First-principles data

compound, symmetry, case, functional, remark, result, observed
ZnN6, No. 5, -, mBEEF, doubtful: it includes the strain energy of another functional's geometry, heat of formation 0.39 eV per atom, ZnN6 (phase not stated): formation enthalpy 52 kcal/mol (298.15 K)
Al2Ga2NP3, No. 160, "point defect V_{P}× (next to 1 Al and 3 Ga), 32-atom cell, from the pure elements", r2SCAN+D4, -, formation energy 3.42 eV, -
TaW3S6Se2, Pmm2, "Br substituting for Se, 1 in 4", OFR2, doubtful: it includes the strain energy of another functional's geometry, substitutional energy -0.25 eV, -
(11-20)-oriented Cu2NiCo surface, No. 166, 4.9 Å film, MACE-MPA-0 (machine-learned potential), -, surface formation energy 1.97 J m-2, -
ordered W0.4Mo0.6S0.4Se1.6, No. 8, "freestanding sheet, 2 layers", HSE06+D3(BJ), doubtful, ionization potential 5.53 eV, -
Cu4AuPd2, No. 63, -, GGA-PBEsol, doubtful: it relaxed to a cell whose proportions differ from the given one's by over 8%, "density of states within about 0.4 eV of the Fermi energy 0.339 states/eV per atom; E_mix (ref. Au3Cu4 and Pd3Cu4, both I4/mmm) -28.88 meV atom⁻¹", -
Sn3GeSi10, R3m, -, rev-vdW-DF2, -, calculated HOMO-LUMO gap 0.095 eV, -
InSbS4, No. 10, "freestanding sheet, 2 layers", HSE, -, calculated lowest direct band-gap energy E_dir 1.573 eV, -
In4Sc4Lu3YO2, No. 38, -, SevenNet-0 (machine-learned potential), -, V/N 22.5 Å³ per atom, -
TcLiF6, No. 225, "point defect H_{i}×, 32-atom cell, from the pure elements", r2SCAN+rVV10, "doubtful: a missing or small moment may come from starting with too little spin, or none", formation energy 2.99 eV, -
SnGe2STe2, No. 156, "point defect V_{S}×, 24-atom cell", HSE, -, calculated HOMO-LUMO gap 0.000 eV, -
YPdGe2, P21/m, "(010) surface, 8.5 Å film", r²SCAN, -, surface formation energy 0.92 J m-2, -
ordered Hf0.5Zr0.5, No. 187, "point defect V_{Hf}×, under +3% of biaxial strain in the (0001) plane, 36-atom cell", GGA-PBEsol, -, density of states within about 0.4 eV of the Fermi energy 1.026 states/eV per atom, -
(010)-oriented Al3PAs2 surface, No. 44, 11.9 Å film, DFT-LDA, doubtful: it includes the strain energy of another functional's geometry, surface formation energy 0.92 J m-2, -
MgHgTe2, Pmn21, "(100) surface, 6.9 Å film", HISS+SOC, -, CBM depth below vacuum 3.46 eV, -
L21 InAg2Dy, -, -, GGA-PBEsol, -, density of states within about 0.2 eV of the Fermi energy 2.396 states/eV per atom; average band velocity magnitude at EF 1.231 10⁵ m/s; degree of spin polarisation around EF -82.95 %; max. atomic spin moment ms 4.706 μ_B, -
tausonite (strontium titanium oxide), -, -, B3LYP, -, calculated largest energy gap near the Fermi level 3.626 eV; calculated HOMO-LUMO gap 3.626 eV, "band gap 3.2 eV (powder, photoelectrochemical photocurrent spectrum)"
InNaSe2, No. 166, -, HSE, -, lattice constant a 3.991 angstrom; cell length c 20.99 angstrom; density ρ 5.087 g/cm^3; mean nearest-neighbor separation 2.833 angstrom; average distance between In and its 6 nearest neighbours 2.768 angstrom, "a = 3.972, c = 20.89 Å (powder, X-ray diffraction)"
In2AgMnSe2S2, No. 42, -, AM05, -, net magnetic moment μ 0.53 μ_B/atom, -
ordered Sc0.8In0.2N, No. 166, -, PBE0, -, calculated largest energy gap near the Fermi level 2.248 eV; calculated HOMO-LUMO gap 2.248 eV, -
Zr2HfSe2Te4, No. 8, -, r2SCAN+D3(BJ), -, heat of formation -1.21 eV per atom, -
scandium digermanide (ScGe2), No. 63, "point defect Al_{Ge} (next to 2 Ge and 6 Sc), 1 in 36", GGA-PBEsol, -, substitutional energy 0.67 eV, -
BeMgSe2, No. 156, -, PBEsol+D3(BJ), -, calculated lowest direct band-gap energy E_dir 2.483 eV, -
LiMgPtSb, F-43m, -, vdW-DF, -, density of states within about 0.4 eV of the Fermi energy 0.144 states/eV per atom, -